Simulation summary

Compound	Space group	System	Functional	Volume per atom [Å3/atom]	measured
Co2Cr3O12	Ia-3d	spin polarisation off	r²SCAN	12.0	-
CaMgCuH5	Ama2	-	r²SCAN	10.2	-
Mg2Ti3Ga2C2	P-3m1	-	r²SCAN	14.9	-
KCl	Cmcm	-	HSE06+D3	27.5	KCl (Fm-3m): volume = 31.08 Å³/atom (298 K, diffraction)